Simulation summary

rutile germanium dioxide (space group P4<sub>2</sub>/mnm), relaxed from the Pnnm structure
functional: PBEsol
mean atomic volume: 9.8 Å^3/atom
measured: volume = 9.26 Å³/atom (diffraction)

In2 S2 Te1 (space group I4/mmm)
functional: PBEsol
mean atomic volume: 22.9 Å^3/atom